compound	space group	system	theory	remark	result	observed
ordered Ba0.5Ca0.5TiO3	Fm-3m	-	DFT-LDA	-	calculated smallest direct gap 1.776 eV	-
2H-germanium	-	-	Tersoff (force field)	-	lowest optical phonon at the zone centre (negative if imaginary) 110.9 cm⁻¹	-
NbTiC2	P4/mmm	on the lattice of HfTiC2	r2SCAN+SOC	-	density of states within about 0.2 eV of the Fermi level 0.334 states/eV per atom; mean Fermi velocity 6.300 10⁵ m/s	-
MAX-phase Ti2CGa	-	-	DFT (PBE)	-	volume 13.8 Å³ per atom	-
Cu2Ge	P6_3/mmc	at 6 GPa	DFT (PBEsol)	-	calculated band gap 0.00 eV	-
CdGe2SiTe5	P3m1	-1.6% biaxial strain in the (0001) plane	DFT-LDA	doubtful	energy relative to the unstrained cell 1.145 meV/atom	-
YIn2Ga9N12	P1	-3% biaxial strain in the (010) plane	DFT (PBE)	-	volume 12.5 Å³ per atom	-
ordered Sn0.5Si0.25Ge0.25O2	Pmmm	+1% uniaxial strain along [100]	r2SCAN meta-GGA	-	volume 10.5 Å³ per atom	-
scheelite-type zirconium germanate	-	+1.5% uniaxial strain along [001]	DFT (PBEsol)	doubtful	hole mass (harmonic mean over directions) 1.450 m_e	-
La2AuCuSe4	Pma2	-2.4% biaxial strain in the (001) plane	DFT (PBEsol)	doubtful: the differences between the cells may be largely numerical noise or rounding	mean electron mass 0.43 electron masses	-
ordered In1.5Ga0.5O3	R3	-	PET-MAD-S 1.6 (machine-learned potential)	-	volume 11.9 Å³ per atom	-
RuCoNiAl6	P-3m1	+2% biaxial strain in the (0001) plane	PET-OMat-S (machine-learned potential)	-	energy relative to the unstrained cell 6.077 meV/atom; mean in-plane stress, positive in tension 3.098 GPa	-
Ni2In2Bi	P3m1	-	revPBE	-	density of states within about 0.2 eV of the Fermi level 0.550 states/eV per atom	-
FeCoTe2	-	nanosheet, +0.75% biaxial strain in its plane	DFT (PBEsol)	doubtful	work function 3.99 eV	-
NbNi3	I4/mmm	at 6 GPa	BLYP	-	density of states within about 0.2 eV of the Fermi level 0.412 states/eV per atom; mean Fermi velocity 4.139 10⁵ m/s	-
Li7NbO6	R3	+2% biaxial strain in the (0001) plane, other dimensions held	DFT (PBEsol)	-	calculated band gap 3.76 eV	-
stishovite (silicon dioxide)	-	-	DFT (PBE)	-	volume 8.1 Å³ per atom	volume 7.77 Å³/atom (diffraction)
Ge3Si7	Imm2	+3% biaxial strain in the (001) plane	PET-OMAD-S (machine-learned potential)	-	volume 21.3 Å³ per atom	-
gold monoiodide	-	nanosheet	DFT (PBE)	-	electron affinity 2.92 eV	-
TiPdSi2	Pmn2_1	-	DFT (PBE)	doubtful: it includes the strain energy of another functional's geometry	energy of formation -0.48 eV per atom	-
cubic diamond (carbon)	-	-	WC	-	bulk modulus 451 GPa	bulk modulus 443 GPa (diamond)
cubic SrTiO3	Pm-3m	+1% uniaxial strain along [110]	rigid-ion Morse (force field)	-	lowest optical phonon at the zone centre (negative if imaginary) 163.3 cm⁻¹	-
BP	Fm-3m	-	r2SCAN+rVV10	-	density of states within about 0.2 eV of the Fermi level 0.351 states/eV per atom; mean Fermi velocity 11.80 10⁵ m/s	-
Ba2ScTaO6	Pmm2	+3% uniaxial strain along [100], other dimensions held	rSCAN	-	mean electron mass 0.61 electron masses	-
Ba2AgSb	Fm-3m	+1% biaxial strain in the (110) plane, other dimensions held	HSE06@PBE	-	calculated band gap 0.51 eV	-
ordered SrHf0.5Zr0.5O3	P4/mmm	-	vdW-DF-C09	-	volume 14.0 Å³ per atom	-
InGa3N3As	Amm2	-	MACE-MPA-0 (machine-learned potential)	-	elastic Debye temperature 334.0 K	-
Fe2CoNi	P3m1	-	AM05	-	density of states within about 0.2 eV of the Fermi level 1.799 states/eV per atom; mean Fermi velocity 2.097 10⁵ m/s	-
Ruddlesden-Popper strontium orthotitanate	-	at 4 GPa	r2SCAN meta-GGA	doubtful	mean electron mass 0.63 electron masses	-
TiMn2Ir5B2	P4/mbm	-	DFT (PBE)	-	lattice constant a 9.451 Å; lattice constant c 2.961 Å	-
Li2MnCoP2	P-4m2	-	DFT (PBE)	-	density of states within about 0.2 eV of the Fermi level 0.544 states/eV per atom; shear modulus (Hill average) 49.26 GPa; Young's modulus (Hill average) 122.0 GPa; elastic constant C11 170.6 GPa; elastic constant C12 45.66 GPa; elastic constant C13 41.45 GPa	-
WC-type niobium mononitride	-	+3% biaxial strain in the (0001) plane	MACE-MPA-0 (machine-learned potential)	-	energy relative to the unstrained cell 44.60 meV/atom; mean in-plane stress, positive in tension 20.79 GPa	-